Computed values

PBE+D3(BJ) predicts that Re2S3Se in P3m1 (on the lattice of W2S3Se) has a D(E) averaged from about 0.2 eV below to about 0.2 eV above E_F of 0.793 states/eV per atom, a DOS spin polarization near E_F of 13.14 % and a highest spin moment of any atom of 0.273 μ_B.
optB88-vdW gives In₂GaAl₃N₆ in Cm (remark: doubtful: it includes the strain energy of another functional's geometry) an E_f of -1.04 eV atom⁻¹.
r2SCAN meta-GGA predicts that ScGaO₃ in Cm (biaxially strained by -2.4% in the (010) plane, cell otherwise fixed) (remark: doubtful) has a hole effective mass m_h* harmonically averaged over directions of 1.969 m_e.
DFT-LDA gives Mg₂GeSiN₄ in Pc a calculated lowest direct bandgap of 3.848 eV.
rigid-ion Morse (force field) gives MgZnO₂ in P3m1 ((0001) in-plane biaxial strain of -2%) a strain-induced change in total energy of 5.134 meV per atom and an average in-plane normal stress (+ tensile, − compressive) of -3.599 GPa.
DFT-LDA predicts that MnCd₃O₄ in Pm-3m (remark: not the ground state) has a magnetic moment of 0.61 μB per atom.
DFT (PBEsol) predicts that MgGeN₂ (magnesium germanium nitride) in R3m ((0001) in-plane biaxial strain of -2%) has a calculated bandgap of 0.26 eV. Measurements on MgGeN2 (Pna21) find a band gap of 4.28 eV (film, optical transmittance).
r2SCAN meta-GGA predicts that Fe₁₃Co₃ in P4/mmm (remark: doubtful: it includes the strain energy of another functional's geometry) has an E_f of -0.10 eV atom⁻¹.
BLYP gives TiMo3N4 in P2/m a D(E) averaged from about 0.2 eV below to about 0.2 eV above E_F of 0.489 states/eV per atom.
BLYP predicts that wurtzite ZnTe in P63mc has a bulk modulus B_0 of 38 GPa. Experiment gives ZnTe (F-43m) a bulk modulus of 51 GPa.
PET-OMat-S (machine-learned potential) predicts that LiNb₂AgO₆ in R32 (uniaxial strain ε = +1% along [0001]) has an average volume per atom of 12.0 Å³/atom.
DFT (PBEsol) predicts that Ni₃Ga in Pm-3m has a mass per unit volume of 9.276 g/cc, an average distance from each atom to its closest neighbor of 2.496 Å, a unit cell dimension a of 3.530 Å and an average nearest-neighbor distance at the 12-coordinate Ga site of 2.496 Å. As measured, Ni3Ga (Pm-3m) has a = 3.582 Å (ordered Cu3Au type).
DFT (PBE) predicts that Pb₂ZrSnO₆ in Amm2 ((001) in-plane biaxial strain of -1%) has an electron effective mass of 0.33 m_e.
CHGNet 0.3.0 (machine-learned potential) gives Ba₂ZrTiO₆ in Fm-3m (uniaxial strain ε = -1% along [111]) a strain-induced change in total energy of 0.818 meV per atom and a uniaxial tensile stress (negative in compression) of -1.839 GPa.
SevenNet-l3i5 (machine-learned potential) gives Cu₄In₃AlO₈ in C2/m (biaxially strained by +1.5% in the (001) plane, cell otherwise fixed) a strain-induced change in total energy of 6.375 meV per atom and an average in-plane normal stress (+ tensile, − compressive) of 4.959 GPa.
DFT (PBEsol) predicts that Cd₅S₃Se₂ in R3m ((11-20) in-plane biaxial strain of -0.5%) has a unit cell dimension a of 4.178 Å, a c of 51.13 Å, a mass per unit volume of 5.231 g/cc, an average distance from each atom to its closest neighbor of 2.538 Å, a min. Se–1NN distance of 2.601 Å and a maximum first-shell bond length around selenium of 2.629 Å.